DFT-r2SCAN predicts that Heusler SnCuRh₂ has a mass density of 11.06 g/cm³, a decomposition energy (negative if stable) of -88 meV/atom, a cohesive energy of the solid of 4.88 eV per atom and a DOS at EF of 0.39 per eV per atom.
DFT-r2SCAN predicts that Sc₃BiS₆ (space group P2₁/m) has an enthalpy of formation of -1.7 eV per atom.
DFT-r2SCAN gives tetragonal silver gallium disulfide a K0 of 68 GPa. As measured, AgGaS2 (I-42d) has a bulk modulus of 72.2 GPa (average of published measurements).
DFT-r2SCAN predicts that the (211) facet of RuMgLaBaO₆ (space group I4̄) (remark: may be polar) has a surface energy γ of 1.4 J m⁻².
DFT-r2SCAN gives ZnZrNb2O8 (space group P2) a K0 of 161 GPa.
r2SCAN+rVV10 gives AlIn₁₀ZnHf₄ (space group P4mm) a calculated band gap Eg of 0.0 eV.
r2SCAN+U predicts that α-manganous sulfate has a calculated Eg (direct) of 5.03 eV.
DFT-PBEsol gives BiRu₃₂Mg₃₁P₃₂ (space group Cm) a mass density of 6.16 g/cm³, a decomposition energy (negative if stable) of 19 meV/atom and a DOS at EF of 0.44 per eV per atom.